Computed values

According to r²SCAN, La2 Na2 O10 Si3 (space group I4/mmm) ((001) in-plane biaxial strain of -0.8%) has a lattice parameter along the a axis of 3.499 Å, a cell length c of 29.57 Å, a calculated density of 5.210 g/cc, an average nearest-neighbor distance ⟨d<sub>NN</sub>⟩ of 1.887 Å, a shortest Na–X distance (X in the first shell) of 2.288 Å and a longest center-to-vertex distance in the Na coordination polyhedron of 2.489 Å.
At the PBEsol+SOC level, lithium metal (Li) (space group Fm-3m) shows a volume of 20 A^3/atom. As measured, Li (Fm-3m) has a volume of 21.35 Å³/atom (diffraction).
At the GW (G0W0 from PBEsol) level, hafnium germanate (HfGeO<sub>4</sub>) (space group Cmmm) shows a theoretical band-gap energy of 3.2 eV.
According to PBE+U, F6 Li1 Ni1 Tl2 (space group Fm-3m) has a magnetic moment of 0.0 μ_B/atom.
At the PET-OMAD-S (machine-learned potential) level, Cd3 Se1 Te2 (space group C2) ((001) in-plane biaxial strain of -1.5%) shows a volume of 28 A^3/atom.
According to PBE, MgHgSe2 (space group P4/mmm) (at 1.5 GPa) has a volume of 22 A^3/atom.
According to r2SCAN+rVV10, Al7 Cu1 Ta1 W2 (space group Cm) (remark: doubtful: it includes the strain energy of another functional's geometry) has an E<sub>f</sub> of -0.2 eV/atom.
At the PBEsol level, Cd1 O3 Zn2 (space group Cm) (ε = +3% along [100], all other strain components zero) shows a σ<sub>uniaxial</sub> (tensile > 0) of 4.851 GPa.